HISS gives Ba₂OsBiO₆ (R3̄) (at 6 GPa) (remark: not the ground state) a mean atomic volume of 15 A^3/atom.
When AgAlSe2 (I-42d) is measured, the volume is 23.83 Å³/atom (diffraction). PET-MAD-S 1.6 (machine-learned potential) gives AgAlSe2 (P42/m) a mean atomic volume of 30 A^3/atom.
BEEF-vdW predicts that TeAsF (P3m1) has a mean atomic volume of 23 A^3/atom.
r²SCAN predicts that GdBr₂I (Cmcm) has a mean atomic volume of 33 A^3/atom.
r2SCAN+rVV10 gives W₂ZrMoS₈ (P3m1) a mean atomic volume of 19 A^3/atom.
r²SCAN predicts that V2WMo (Fm-3m) (at 1.5 GPa) has a mean atomic volume of 14 A^3/atom.
LDA predicts that Mg₂AsPSe₆ (R3) has a mean atomic volume of 23 A^3/atom.
PET-OMat-S (machine-learned potential) gives V₂Rh (Fd3̄m) a mean atomic volume of 13 A^3/atom.
HSE06 gives BaMgO₂ (P4/nmm) (at 16 GPa) a mean atomic volume of 13 A^3/atom.
r²SCAN gives SrSiAs₂ (I4̄2d) a mean atomic volume of 25 A^3/atom.
SCAN gives zirconium monogermanide (P6₃/mmc) a mean atomic volume of 21 A^3/atom.
HSE06 predicts that ZnCdSn₂P₃As (P1) (under biaxial strain of +2% in the (001) plane) has a mean atomic volume of 25 A^3/atom.
r²SCAN gives Fe₈Co₂AlSn (I4/mmm) a mean atomic volume of 12 A^3/atom.
SevenNet-l3i5 (machine-learned potential) predicts that Ta3Cu2 (I4/mmm) has a mean atomic volume of 16 A^3/atom.
PET-MAD-S 1.6 (machine-learned potential) gives Mg₃HgZn₄S₈ (P3m1) a mean atomic volume of 22 A^3/atom.
PET-MAD-S 1.6 (machine-learned potential) gives Cs₂SrI₃Cl (Immm) a mean atomic volume of 51 A^3/atom.